Calculated properties

Nb5CN4 in R-3m; DFT (r2SCAN); formation energy -1.04 eV/atom
Sr3SiO in Pnma; LAK; theoretical min. direct gap 0.732 eV; vs expt.: band gap = 0.84 eV (powder, diffuse reflectance)
orthorhombic ordered Ta0.5Nb0.5B2 in Pmmm; r2SCAN+SOC; theoretical Eg 0.00 eV
trigonal SrRuTeO6 in P-31c; DFT-PBEsol; max. atomic spin moment ms 1.448 μB; configurational energy (P312 ordering taken as zero) -0.016 meV/atom
orthorhombic Co7Pt in Fmm2; DFT-PBEsol; mean atomic volume 11.0 Å^3/atom
rhombohedral SnWS4 in R3m; rVV10; B0 47 GPa
Sr2GaP2O8F2 in P21/c, +1.5% biaxial strain in the (001) plane; PET-OMAD-S+D3(BJ) (machine-learned potential); lowest zone-center optical phonon frequency (negative if imaginary) 64.16 1/cm
monoclinic Ga5NPAs3 in Cm, external pressure of 4 GPa; hybrid DFT (HSE06); unit-cell edge length a 12.49 Å; cell parameter along the b axis 3.776 Å; cell parameter along the c axis 9.228 Å; crystallographic density Dx 5.459 g cm⁻³; ⟨dNN⟩ 2.209 Å; min. N–1NN distance 1.953 Å
Ba2SrRuO6 in Fm-3m; optB88-vdW; average DOS within approximately ±0.2 eV of the Fermi level 0.534 states/eV per atom; spin polarization near the Fermi level 87.26 %; max. atomic spin moment ms 1.212 μB
monoclinic RhCoRu2Ni2 in Cm, external pressure of 16 GPa; DFT-PBEsol; unit-cell edge length a 5.129 Å; cell parameter along the b axis 8.146 Å; cell parameter along the c axis 6.663 Å; crystallographic density Dx 11.70 g cm⁻³; ⟨dNN⟩ 2.466 Å; min. Rh–1NN distance 2.510 Å
C3H20N4S10 in Fmm2; PBE0; theoretical Eg 3.20 eV
monoclinic CoRu5Sn6 in C2/m, under biaxial strain of +2.4% in the (001) plane; DFT-PBEsol; average DOS within approximately ±0.4 eV of the Fermi level 1.093 states/eV per atom; spin polarization near the Fermi level -22.89 %; max. atomic spin moment ms 1.208 μB; total energy per atom referenced to zero strain 10.55 meV/atom; direction-averaged in-plane stress σip (positive for tension) 3.679 GPa
gray Se, [11-20]–[0001] shear strain: +4.5%; HSE06+D3; theoretical Eg 1.99 eV; vs expt.: unstrained Se (hexagonal selenium, P3121): band gap = 1.8 eV (quoted experimental value)
C3H5N3O8 in Cmc21, -1.5% biaxial strain in the (001) plane, other dimensions held; r2SCAN+D3(BJ); theoretical Eg 4.06 eV
tetragonal Ca4Zn2N2BiSb in P4/mmm; DFT-PBEsol (remark: without LO-TO splitting); highest Γ-point phonon frequency 492 1/cm
triclinic C3H5N9 in P-1, external pressure of 1.5 GPa; PBE0; theoretical Eg 5.25 eV
cubic BaNbO3, under biaxial strain of -2% in the (110) plane; DFT-PBEsol; mean atomic volume 13.2 Å^3/atom; vs expt.: unstrained BaNbO3 (Pm-3m): volume = 13.18 Å³/atom (diffraction)
tetragonal Ta4Os2NiPdSn4 in I-4; HSEsol; theoretical Eg 0.84 eV
orthorhombic Ti3Ir2NiIn2Si in Amm2, Pm ordering, 55% unlike pairs; hybrid DFT (HSE06) (remark: doubtful: it includes the strain energy of another functional's geometry); configurational energy (Amm2 ordering taken as zero) 20.33 meV/atom
trigonal Bi4P2Se3 in P-3m1, with the lattice vectors of Bi4As2Se3; TASK; theoretical Eg 1.13 eV
Cs3NbO8 in I-42m; TASK; electron band mass 4.09 m0
alpha-Bi2SeO5; HSE06+D3(BJ); theoretical min. direct gap 4.104 eV; directionally averaged hole effective mass (harmonic mean) 1.845 m0
monoclinic Sn4H8N2S2 in C2/c, +2% biaxial strain in (001), no Poisson relaxation; rVV10; theoretical min. direct gap 1.369 eV
monoclinic GaSbO4 in C2/m; CHGNet 0.3.0+D3(BJ) (machine-learned potential); B0 141 GPa
trigonal ordered ZrSe1.2Te0.8 in P-3m1; rev-vdW-DF2 (remark: doubtful: it includes the strain energy of another functional's geometry); formation energy -1.20 eV/atom
tetragonal GeSe2 in I-42d, under biaxial strain of +2.4% in the (001) plane; evGW@r2SCAN; theoretical Eg 3.45 eV; vs expt.: unstrained GeSe2 (amorphous, glass): optical gap = 2.24 eV (approximate)
tetragonal W6PtNi in P4/mmm; DFT-PBEsol; mean atomic volume 14.9 Å^3/atom
cubic Ba2FePbO6 in Fm-3m; DFT-PBEsol (remark: not the ground state); magnetic moment per atom 0.34 μ_B/atom
monoclinic GeIn2S4 in C2/m; DFT (r2SCAN); unit-cell edge length a 13.72 Å; cell parameter along the b axis 3.851 Å; cell parameter along the c axis 6.509 Å; crystallographic density Dx 4.572 g cm⁻³; ⟨dNN⟩ 2.582 Å; ∠(a, c) of the conventional cell 114.5 degrees
InGa2TeSe2, 2D slab, +1% in-plane uniaxial strain perpendicular to the shortest lattice vector; HSE06@PBE (remark: doubtful); electron affinity 3.79 eV
Mg3Sn3Se2Te4 in C2/m; B3LYP; theoretical Eg 0.76 eV
trigonal GaBN2 in P3m1; hybrid DFT (HSE06); theoretical Eg 4.78 eV